Calculated properties

Nb3Mo2Pd [P4/mmm] by WC (remark: doubtful: it includes the strain energy of another functional's geometry) => E_f -0.13 eV per atom
RbAgZnS2 [C2/c], on the lattice of RbNaZnS2 by hybrid DFT (HSE06) => calculated energy band gap 2.06 eV [lab value: unstrained RbAgZnS2 (alloy, I4/mmm): band gap = 2.05 eV (UV-vis diffuse reflectance)]
ReRhCoSi [F-43m] by hybrid DFT (HSE06) => net magnetic moment μ 1.25 μ_B/atom
InN [F-43m] by hybrid DFT (HSE06) => calculated energy band gap 0.54 eV [lab value: band gap = 0.61 eV (zincblende, direct)]
Hf2Ti2SSe7 [P3m1], +2% biaxial strain in the (0001) plane, other dimensions held by DFT (r2SCAN) => calculated minimum direct band gap 0.370 eV
Zr2Sn [I4/mmm] by hybrid DFT (HSE06) => cell volume per atom 22.3 Å3/atom
ordered Mg0.5Hg0.5SnAs2 [I-4] by PET-OMat-S (machine-learned potential) => E_f -0.15 eV per atom
MnFe2Co3 [P4/mmm], +2.4% biaxial strain in the (110) plane by HISS => density of states within about 0.2 eV of the Fermi energy 0.244 states/eV per atom, electron spin polarization in an energy window around EF -24.65 %, maximum atom-resolved spin moment 3.959 μ_B, total energy per atom referenced to zero strain 11.65 meV atom⁻¹, average in-plane stress (tensile positive) 6.296 GPa